Computed values

As measured, unstrained MgO (phase not stated) has an electronic permittivity of 2.95 (optical frequencies). Within DFT-PBEsol, B4 magnesia (+2% (11-20) biaxial strain) is found to have a lowest zone-center optical phonon frequency (negative if imaginary) of 178.0 cm^-1 and an average electronic part of the relative permittivity of 3.028.
Within DFT-PBE, barium vanadium selenide (BaVSe<sub>3</sub>) [#194] (ISPIN = 1) (remark: doubtful: it includes the strain energy of another functional's geometry) is found to have an energy relative to the ferromagnetically initialized configuration of 135.8 meV per V atom.
zirconium titanium nitride (ZrTi<sub>6</sub>N<sub>7</sub>) [#166] (+0.75% strain applied along the [1-100] axis) was studied in DFT-PBE, where its theoretical bandgap energy equals 0.0 eV.
Within DFT-PBE, hafnium zirconium molybdenum nitride (HfZr<sub>3</sub>Mo<sub>2</sub>N<sub>6</sub>) [#164] (-0.5% (11-20) biaxial strain) is found to have a DOS near E<sub>F</sub> (about ±0.4 eV) of 0.414 states/eV per atom.
Al2GaInP4 [Cm, no. 8] was studied in PET-OMat-S (machine-learned potential), where its relative energy vs. the Pm ordering with 62% heteroatomic pairs equals 1.525 meV per atom.
dhcp copper was studied in SevenNet-l3i5 (machine-learned potential), where its single-crystal elastic constant C44 equals 39.60 GPa.
Within rigid-ion Morse (force field), magnesium zinc oxide (MgZn<sub>4</sub>O<sub>5</sub>) [#44] (+1.2% strain applied along the [010] axis) is found to have an elastic strain energy of 0.487 meV per atom and a uniaxial stress σ (positive in tension) of 1.085 GPa.
When unstrained BaO2 (C11, I4/mmm) is measured, the static permittivity is 10.7 (at 2 MHz). Within DFT-PBE, tetragonal barium peroxide [#139] (-1% (110) biaxial strain) is found to have a static ε<sub>r</sub> of 18.
Within rVV10, WMoTe4 [P-6m2] is found to have a K<sub>0</sub> of 40 GPa.
hexagonal cadmium telluride [#186] (+0.5% strain applied along the [1-100] axis) was studied in DFT-PBE, where its elastic strain energy equals 0.108 meV per atom and its uniaxial stress σ (positive in tension) equals 0.190 GPa.
cesium rubidium gold germanide (CsRb<sub>5</sub>Au<sub>2</sub>Ge<sub>8</sub>) [#25] (-2.4% (001) biaxial strain) was studied in DFT-PBEsol, where its longest center-to-vertex distance in the Cs coordination polyhedron equals 3.931 Å and its out-of-plane strain normal to (001) equals 0.624 %.
Within DFT-r2SCAN, rubidium potassium chloride (RbKCl<sub>2</sub>) [#123] (+1.5% strain applied along the [100] axis) is found to have a lowest zone-center optical phonon frequency (negative if imaginary) of 45.50 cm^-1, an average electronic part of the relative permittivity of 2.237 and a polarization-averaged long-wavelength refractive index of 1.496.
Within BLYP, the Ta-Al compound Ta<sub>3</sub>Al<sub>5</sub> [#47] (+2.4% (010) biaxial strain) is found to have a DOS near E<sub>F</sub> (about ±0.2 eV) of 0.473 states/eV per atom.
Measurements on ScAlO3 (Pnma) find a volume of 9.30 Å³/atom (293 K, diffraction). ScAlO3 [R32] was studied in DFT-PBEsol, where its cell volume per atom equals 10 Å³/atom.
Within SevenNet-0 (machine-learned potential), an ultrathin sheet of tungsten hafnium telluride (WHfTe<sub>4</sub>) is found to have an E<sub>form</sub> of -0.5 eV per atom.
Within SCAN, zirconium tin sulfide (ZrSnS<sub>4</sub>) [#10] (remark: doubtful: the gap is so narrow that the bands may be crossed or inverted) is found to have a theoretical E<sub>g</sub>^dir of 0.819 eV.
chromium manganese arsenide (CrMnAs<sub>2</sub>) [#58] was studied in SevenNet-l3i5 (machine-learned potential), where its G<sub>Hill</sub> equals 49.29 GPa, its isotropic Young's modulus in the Voigt–Reuss–Hill (VRH) scheme equals 124.3 GPa, its polycrystalline Poisson's ratio ν (Hill average) equals 0.261, its isotropic aggregate V<sub>P</sub> equals 4.827 km s⁻¹, its polycrystalline transverse sound velocity equals 2.746 km s⁻¹ and its elastic-constant Debye temperature T<sub>D</sub> equals 358.4 K.
Within DFT-PBEsol, tungsten iridium oxide (WIr<sub>3</sub>O<sub>8</sub>) [#148] (+1.2% (0001) biaxial strain) is found to have an out-of-plane strain normal to (0001) of -1.374 %.
As measured, LaFeO3 (orthorhombic perovskite, Pnma) has a saturation moment per atom of 0.0088 μB (single crystal, in a saturating field, weak ferromagnetic moment of canted antiferromagnet). LaFeO3 [R-3c] was studied in DFT-PBEsol, where its net magnetic moment μ equals 0.6 Bohr magnetons per atom.
GeN<sub>8</sub>Si<sub>5</sub> [#6] (+0.75% (001) biaxial strain) was studied in HSE06@PBE, where its theoretical bandgap energy equals 5.3 eV.
Within WC, cesium rubidium bromide (Cs<sub>5</sub>RbBr<sub>6</sub>) [#10] (remark: without LO-TO splitting) is found to have a top zone-centre optical mode of 99 cm^-1.
Within DFT-PBE, AgB<sub>2</sub>LiSi<sub>2</sub> [#164] (under 1.5 GPa) is found to have a cell volume per atom of 13 Å³/atom.
Measurements on Fe2NiSi (inverse Heusler, Hg2CuTi type, F-43m) at ambient pressure find a saturation moment per atom of 1.025 μB (SQUID magnetometry). Within MS2, iron nickel silicide (Fe<sub>2</sub>NiSi) [#216] (under 20 GPa) is found to have a net magnetic moment μ of 1.2 Bohr magnetons per atom.
TaNbCN [P3m1] was studied in PET-OMat-S (machine-learned potential), where its G<sub>Hill</sub> equals 182.0 GPa, its isotropic Young's modulus in the Voigt–Reuss–Hill (VRH) scheme equals 454.5 GPa, its single-crystal elastic constant C11 equals 536.6 GPa, its single-crystal elastic constant C12 equals 172.0 GPa, its single-crystal elastic constant C13 equals 149.7 GPa and its single-crystal elastic constant C33 equals 716.1 GPa.
Experimentally, unstrained RbF (NaCl structure, Fm-3m) has a bulk modulus of 27.72 GPa (298 K, from single-crystal elastic constants). rubidium fluoride [#225] (in the unit cell of CsF) was studied in MACE-MPA-0+D3(BJ) (machine-learned potential), where its K<sub>0</sub> equals 9 GPa.
Within LAK, the W-Nb compound WNb [#221] (under 4 GPa) is found to have a DOS near E<sub>F</sub> (about ±0.2 eV) of 0.682 states/eV per atom and an average electron speed at the Fermi level of 7.102 10⁵ m/s.
Cu2InScO4 [P-3m1] was studied in SevenNet-0 (machine-learned potential), where its E<sub>form</sub> equals -1.8 eV per atom.
Within DFT-r2SCAN, cobalt monoboride [#62] (under 10 GPa) (remark: doubtful) is found to have a DOS near E<sub>F</sub> (about ±0.2 eV) of 0.160 states/eV per atom.
Within AM05, Ge<sub>3</sub>Si<sub>13</sub> [#8] (+1% strain applied along the [100] axis) (remark: doubtful) is found to have an electron effective mass m* of 0.30 mₑ.
AsGaInN [#156] was studied in DFT-r2SCAN, where its E<sub>form</sub> equals 0.1 eV per atom.
Within DFT-PBE, BiLi<sub>2</sub>S<sub>4</sub>Sb [#51] is found to have a longest center-to-vertex distance in the Bi coordination polyhedron of 2.877 Å.
In experiments on HgGa2S4 (I-4), the smallest direct gap is 2.84 eV. Within PBE+D3(BJ), defect chalcopyrite HgGa2S4 [I-4] is found to have a theoretical E<sub>g</sub>^dir of 1.667 eV.